compound & space group & case & observed & theory & remark & bulk modulus [GPa] \\
\hline
PbNbO$_{3}$ & Pm-3m, no. 221 & - & - & GGA-PBE & - & 178 \\
WC-type niobium nitride & P-6m2, no. 187 & - & NbN (hexagonal epsilon, P63/mmc): bulk modulus = 373 GPa (ceramic, 300 K, ultrasonic measurements) & GGA-PBE & - & 314 \\
Al3P2As & Cc & - & - & PET-MAD-S 1.6 (machine-learned potential) & - & 75 \\
Sn$_{2}$Sb$_{2}$Te$_{5}$ & P-1, no. 2 & P-1-type order, 50% pairs of dissimilar atoms & - & PET-MAD-S 1.6 (machine-learned potential) & - & 24 \\
cubic perovskite cesium calcium bromide & Pm-3m, no. 221 & - & - & GGA-PBE & - & 20 \\
rock-salt scandium nitride & - & - & bulk modulus = 221 GPa (powder, synchrotron XRD in a diamond anvil cell to 53.9 GPa) & PET-OMat-S (machine-learned potential) & - & 196 \\
SrZnNF & P4/nmm, no. 129 & - & - & SevenNet-0+D3(BJ) (machine-learned potential) & - & 70 \\
Sc$_{3}$Al$_{2}$InN$_{6}$ & P31m, no. 157 & - & - & GGA-PBEsol & - & 151 \\
GaInAsSb & P3m1 & - & - & GGA-PBE & - & 46 \\
InS & Fm-3m & - & - & LDA & - & 73 \\
RbLaRu$_{2}$O$_{6}$ & P4/mmm, no. 123 & - & - & MACE-MPA-0 (machine-learned potential) & - & 172 \\
Ga$_{5}$N$_{2}$P$_{3}$ & Imm2, no. 44 & - & - & MACE-MPA-0 (machine-learned potential) & - & 80 \\
ordered Ga$_{0.625}$Al$_{0.375}$S & P3m1, no. 156 & - & - & PET-MAD-S 1.6+D3(BJ) (machine-learned potential) & - & 38 \\
ordered Ti$_{2}$Ge$_{0.5}$Si$_{0.5}$ & P-6m2, no. 187 & - & - & PET-OMat-S (machine-learned potential) & - & 134 \\
bct tin & I4/mmm, no. 139 & - & bulk modulus = 56.65 GPa (body-centered tetragonal, high-pressure phase, extrapolated to zero pressure, diamond anvil XRD) & PET-OMat-S (machine-learned potential) & doubtful: it relaxed to a cell whose proportions differ from the given one's by over 8% & 49 \\
CdTe & Fm-3m & on the lattice of MnTe & unstrained CdTe (F-43m): bulk modulus = 42.4 GPa & GGA-PBEsol & - & 143 \\
Ba$_{3}$SiS & Pm-3m, no. 221 & - & - & SevenNet-0 (machine-learned potential) & - & 23 \\
HgZnS2 & P-3m1 & - & - & PET-OMAD-S+D3(BJ) (machine-learned potential) & - & 59 \\
MnNiC$_{2}$O$_{6}$ & R-3, no. 148 & - & - & PET-OMat-S (machine-learned potential) & - & 109 \\
Ga$_{5}$AlN$_{6}$ & Cm, no. 8 & - & - & GFN1-xTB (tight binding) & - & 97 \\
MnFePtNi$_{9}$ & P4mm, no. 99 & - & - & SevenNet-0 (machine-learned potential) & - & 199 \\
CoNi$_{6}$Cu & P4/mmm, no. 123 & - & - & EAM (force field) & - & 174 \\
fcc Ir & Fm-3m & - & bulk modulus = 358 GPa (298 K) & GGA-PBE & - & 349 \\
sodalite-type magnesium oxide & - & - & MgO (periclase, Fm-3m): bulk modulus = 159.9 GPa (single crystal, 298 K, isothermal, ultrasonic interferometry) & PET-OMAD-S (machine-learned potential) & - & 97 \\